Task: estimate the r2SCAN+rVV10 result for trigonal AgNiSb2 (space group P-3m1).
Answer: volume per atom 20.2 Å³/atom

Task: estimate the r²SCAN result for rhombohedral AlGa2LuS6 (space group R3).
Answer: volume per atom 19.5 Å³/atom

Task: estimate the r2SCAN+SOC result for HgTe (space group F-43m).
Answer: volume per atom 35.4 Å³/atom
In experiments on HgTe (F-43m), the volume is 34.01 Å³/atom (diffraction).

Task: estimate the GGA-PBEsol result for tetragonal NbRu2V3 (space group P4/mmm).
Answer: volume per atom 13.8 Å³/atom

Q: What does HSE give for CaLa2InS (space group P4/mmm)?
A: The volume per atom is 32.4 Å³/atom.

Q: What does MS-B86bl give for NaCl-type cadmium(II) selenide (+2% biaxial strain in the (001) plane)?
A: The volume per atom is 23.9 Å³/atom.
In experiments on unstrained CdSe (P63mc), the volume is 28.05 Å³/atom (diffraction).

Task: estimate the r2SCAN+SOC result for hexagonal C2Nb4SZn (space group P-6m2).
Answer: volume per atom 14.1 Å³/atom

Task: estimate the r²SCAN result for tetragonal Au2Nb3 (space group I4/mmm) (+1.5% uniaxial strain along [100]).
Answer: volume per atom 17.8 Å³/atom
In experiments on unstrained Au2Nb3 (I4/mmm), the volume is 17.34 Å³/atom (diffraction).

Task: estimate the MACE-MPA-0 (machine-learned potential) result for monoclinic ordered PbZr0.5Ti0.5O3 (space group Cm) (-1.5% biaxial strain in the (010) plane).
Answer: volume per atom 14.1 Å³/atom

Task: estimate the HSE result for CaLaCoGa (space group F-43m) (remark: not the ground state).
Answer: volume per atom 25.3 Å³/atom

Q: What does GGA-PBEsol give for trigonal CdHg3S6Zn2 (space group P3m1)?
A: The volume per atom is 23.1 Å³/atom.

Q: What does GGA-PBEsol give for orthorhombic N3Ta2Ti (space group Amm2)?
A: The volume per atom is 10.3 Å³/atom.

Q: What does GGA-PBEsol give for hexagonal BiSbSc2 (space group P6_3/mmc) (at 4 GPa)?
A: The volume per atom is 24.2 Å³/atom.

Task: estimate the HSE result for rhombohedral AgCo3NbTa (space group R3m).
Answer: volume per atom 13.8 Å³/atom

Task: estimate the r2SCAN+D3(BJ)-ATM result for CsIrTe2 (space group R-3m) (+0.75% uniaxial strain along [0001]).
Answer: volume per atom 30.7 Å³/atom

Task: estimate the PET-OMAD-S (machine-learned potential) result for cubic CuMgPdY (space group F-43m).
Answer: volume per atom 18.2 Å³/atom

Task: estimate the GGA-PBEsol result for LuFCl2 (space group C2/c) (at 12 GPa).
Answer: volume per atom 16.6 Å³/atom

Q: What does r²SCAN give for monoclinic CoLa2NiRh2 (space group C2/m)?
A: The volume per atom is 17.3 Å³/atom.

Task: estimate the vdW-DF-cx result for trigonal PtS10Sn2Zr2 (space group P-3m1) (at 0.5 GPa).
Answer: volume per atom 21.1 Å³/atom

Task: estimate the r²SCAN result for AlB2-type magnesium diboride (-1.5% uniaxial strain along [11-20]).
Answer: volume per atom 9.4 Å³/atom
In experiments on unstrained MgB2 (P6/mmm), the volume is 9.68 Å³/atom (diffraction).

Task: estimate the r²SCAN result for chalcopyrite GeMgSb2.
Answer: volume per atom 31.4 Å³/atom

Task: estimate the HSE result for tetragonal ordered Ba0.75Sr0.25 (space group I4/mmm).
Answer: volume per atom 65.7 Å³/atom

Q: What does PET-OMat-S (machine-learned potential) give for orthorhombic Ir3NiPd2Sc6 (space group Cmmm)?
A: The volume per atom is 17.2 Å³/atom.

Task: estimate the Stillinger-Weber (force field) result for Cd2ZnSeTe2 (space group Cmc21).
Answer: volume per atom 29.8 Å³/atom